Q: What does HSE06 give for RbNaNiAs2 (space group Cmcm)?
A: The formation energy from the elements is -0.51 eV atom⁻¹.

Task: estimate the HSEsol result for Ba2 O6 Pb1 W1 (space group No. 12).
Answer: net spin moment 0.00 μB per atom

Task: estimate the HSE06 result for Cs2 Ge1 Sb2 (space group No. 72).
Answer: calculated band gap 1.03 eV

Q: What does r2SCAN give for Ag1 Si1 Tm1 (space group No. 189)?
A: The bulk modulus B_0 is 101 GPa.

Q: What does r2SCAN give for Bi4 Cs3 O24 Ra4 Rb1 Te4 (space group No. 111)?
A: The formation energy from the elements is -1.75 eV atom⁻¹.

Q: What does r2SCAN give for Nb24O25 (space group Pm-3m)?
A: The bulk modulus B_0 is 255 GPa.

Task: estimate the r²SCAN+rVV10 result for Ba2 Bi2 F1 In1 (space group No. 19).
Answer: V/N 33.3 A^3/atom

Measurements on Li1 Mn1 O4 P1 (Pnma) find an ordered moment of 4.29 μB (for Mn).
Q: What does r²SCAN+U give for Li1 Mn1 O4 P1 (space group No. 62)?
A: The max. atomic moment is 4.24 Bohr magnetons, the net magnetization is 0.00 T and the energy by which FM order is favored over the best competing order is -13 meV per magnetic atom.

Task: estimate the r2SCAN result for the (110) surface of Ni2ZnAl (space group Fm-3m) (no spin).
Answer: surface energy γ 1.74 J/m²

Q: What does r2SCAN give for Hf4O7(TeO3) (space group P21)?
A: The density is 8.99 g/cm3, the E_compound − E_competing phases is 73 meV per atom and the energy of cohesion is 6.93 eV atom⁻¹.

Q: What does the study of doping limits (r²SCAN, against HSE06's band edges) give for Al2 Cu1 Ga2 Ge8 Li3 N16 (space group No. 6)?
A: The n-type Fermi-level pinning position below the conduction band edge is 0.65 eV, the p-type doping limit above the VBM is 0.90 eV and the minimum of the electron and hole doping limits is 0.65 eV.

Task: estimate the r²SCAN+U result for the (211) surface of MgMo2O4 (space group Fd-3m) (remark: may be polar).
Answer: surface energy γ 1.87 J/m²

Q: What does r2SCAN give for the (20-23) facet of Ca1 Hg1 Sn1 (space group No. 186)?
A: The surface energy γ is 0.78 J/m².

Q: What does r²SCAN+rVV10 give for BaCu2ZrS4 (space group P2221)?
A: The bulk modulus B_0 is 42 GPa.

Task: estimate the r²SCAN+U result for CuCoO2 (space group P63/mmc).
Answer: calculated minimum direct band gap 2.39 eV

Q: What does r2SCAN give for the (001) facet of Be2 Cl4 S3 Se3 Sn3 (space group No. 10)?
A: The surface energy γ is 0.01 J/m².

Q: What does r²SCAN+rVV10 give for Ca2BeSb2 (space group I-42d) (elements: metals) (remark: another defect is cheaper)?
A: The minimum swap energy ΔE_swap over pairs of unlike atoms is 3.93 eV.

Q: What does r2SCAN give for Cd3ZnP8 (space group P21)?
A: The formation energy from the elements is -0.22 eV atom⁻¹.

Q: What does evGW0 give for ordered Ge0.6875Si0.3125O2 (space group No. 65)?
A: The calculated band gap is 5.87 eV.

Task: estimate the r2SCAN result for Lu1 O3 Sc1 (space group No. 73).
Answer: V/N 12.9 A^3/atom

Q: What does r2SCAN give for Nb1 Sb2 Si2 Ta1 (space group No. 99)?
A: The V/N is 18.2 A^3/atom.

Q: What does vdW-DF3-opt2 give for Pb5 S1 Se9 Sn5 (space group No. 83)?
A: The V/N is 28.0 A^3/atom.

Task: estimate the r2SCAN result for Gd1 Na1 O48 V16 Zn6 (space group No. 1).
Answer: formation energy from the elements -2.42 eV atom⁻¹

Q: What does r2SCAN give for the (111) facet of Al1 Hg1 Pd6 (space group No. 225) (remark: on the Pd3Al side of (111), nearest to Al and Pd)?
A: The E_a(H2O(g) dissociative adsorption, r2SCAN) is 0.12 eV, the ΔE‡_diss(H2O*, r²SCAN) is 0.49 eV, the r²SCAN transition state energy for dissociative chemisorption of H2O is 0.12 eV and the adsorption energy ΔE_ads of H2O dissociated into neighboring fragments, calculated with r2SCAN is -0.88 eV.

Task: estimate the HSE06 result for In2 Ni2 O7 (space group No. 74).
Answer: calculated band gap 2.22 eV

Q: What does HSE06+D3 give for Mn16O48AtCl15 (space group Pm)?
A: The V/N is 17.9 A^3/atom.

Task: estimate the r2SCAN result for Ni3PdPt6B (space group Cmcm).
Answer: formation energy from the elements -0.12 eV atom⁻¹

Task: estimate the r2SCAN result for ZrGa2Ge (space group Cmcm).
Answer: density 7.15 g/cm3, E_compound − E_competing phases 43 meV per atom, energy of cohesion 4.27 eV atom⁻¹ and DOS(E_F) 0.27 per eV per atom

Q: What does r2SCAN give for the (103) surface of MgSb2S4 (space group Pnma)?
A: The surface energy γ is 0.27 J/m².

Q: What does r2SCAN give for Ce2 O5 Sr2 (space group No. 63)?
A: The modulus of rigidity (G) is 34 GPa and the Young modulus is 92 GPa.

Q: What does r2SCAN give for As2 Cr4 O11 (space group No. 2)?
A: The net spin moment is 0.00 μB per atom.

Q: What does r2SCAN give for Co1 H2 Ni1 Th1 (space group No. 194)?
A: The formation energy from the elements is -0.34 eV atom⁻¹.